We ran revPBE on ZrP2S6 in Fdd2 (on the lattice of TiP2S6) and found that its theoretical bandgap is 2.05 eV.
When the zirconium oxide ZrO2 in P42/nmc (uniaxially strained by +2.4% along [110]) is calculated with MACE-MPA-0 (machine-learned potential), the volume is 11.9 Å³ per atom. When unstrained ZrO2 (P42/nmc) is measured, the volume is 11.16 Å³/atom (diffraction).
We ran DFT (PBE) on intermetallic AuAgGa4 in Pmn21 (remark: doubtful: it includes the strain energy of another functional's geometry) and found that its heat of formation is -0.05 eV/atom.
When Ge2Si2Ti3V in Pm is calculated with PET-OMAD-S (machine-learned potential), the Voigt–Reuss–Hill shear modulus is 82.03 GPa, the VRH-averaged elastic modulus E is 207.0 GPa, the Hill-averaged Poisson ratio is 0.262, the isotropic aggregate VP is 6.723 km/s, the transverse acoustic velocity vT in polycrystalline form is 3.819 km/s and the Debye temperature derived from elastic moduli is 517.0 K.
We ran optB88-vdW on SSeW in P-3m1 (uniaxially strained by -1.5% along [11-20]) and found that its ΔE vs. the undeformed cell is 2.815 meV/atom and its stress along the uniaxial loading direction (positive for tension) is -3.118 GPa.
We ran DFT (PBEsol) on FeSSe in Pmn21 (ε_biax = +2.4% in the (100) plane, all other strains zero) and found that its ΔE vs. the undeformed cell is 17.72 meV/atom and its mean in-plane stress σ∥ (positive = tensile) is 7.911 GPa.
When the copper cadmium tin oxide Cu2CdSnO4 in P4mm is calculated with r2SCAN meta-GGA (remark: doubtful), the magnetization M is 0.06 Bohr magnetons per atom.
When FeSi-type RuSi in P213 is calculated with PET-MAD-S 1.6 (machine-learned potential), the incompressibility is 162 GPa.